Computed values

compound  space group  case  functional  volume per atom [Å³/atom]  experimental value
α-tin  -  -  mBEEF  35.2  volume = 34.19 Å³/atom (diffraction)
Sn3PbTe4  Cmmm, no. 65  -  HSE06  32.7  -
TaS2IBr  P-1, no. 2  -  rev-vdW-DF2  26.6  -
bismuth sulfobromide  P21/m, no. 11  -  rVV10  30.7  BiSBr (Pnma): volume = 26.00 Å³/atom (diffraction)
InRu3Nb2  P4/mmm, no. 123  -  r2SCAN  16.0  -
Y2SnAlC  P4/mmm  -  HSE06  20.2  -
ordered Cs1.5Rb0.5N3I  P4, no. 75  -  HSE06  30.4  -
InGaAl2N4  I-42m  -2.4% biaxial strain in the (001) plane  PBEsol  11.5  -